First-principles data

Within PBEsol, a (0001)-oriented film of MgGa2 (~10 Å thick, outermost Ga replaced by Sn) (remark: doubtful) is found to have a work function φ of 4.52 eV.
Neutral antisite Fe on the Ta sublattice in Ba3FeTa2O9 (P-3m1, trigonal) (30-atom simulation cell) was studied in PBEsol+DMFT, where its largest paramagnetic-state d-shell local moment at long times equals 4.734 μB and its maximum instantaneous local moment of a d shell equals 4.760 μB.
a (110)-oriented Ti3FeIr2 surface (P4/mmm, tetragonal) (6.2 Å thick layer) was studied in r2SCAN+rVV10, where its magnetic moment equals 0.31 Bohr magnetons per atom.
CdSnBi2 (I-42d) was studied in PET-OMAD-S (machine-learned potential), where its compression modulus equals 36 GPa.
Ba2UCoO6 (Fm-3m, cubic) was studied in PBEsol, where its lattice parameter along the a axis equals 8.269 Å, its crystal density equals 7.843 g/cm^3, its mean NN distance equals 2.229 Å and its mean bond length at the Ba site for 12-fold coordination equals 2.924 Å. Experimentally, it has a = 8.374 Å (experimental value quoted from Galasso).
Within PBEsol, CsLiTeCl6 (P312, trigonal) is found to have a modulus of rigidity (Hill average) of 5.31 GPa, a polycrystalline Young's modulus (Hill) of 14.03 GPa, a single-crystal elastic constant C11 of 21.99 GPa, a single-crystal elastic constant C12 of 9.68 GPa and a single-crystal elastic constant C13 of 9.16 GPa.
Within BEEF-vdW, La4Pt3Ni (Pmm2, orthorhombic) is found to have a density of states within about 0.4 eV of the Fermi energy of 0.781 states/eV per atom.
Within optB88-vdW, a neutral vacant Nb site (site 2 of 5) in Nb14VSn (P4/mmm, tetragonal) (32-atom simulation cell) is found to have a density of states within about 0.4 eV of the Fermi energy of 1.117 states/eV per atom.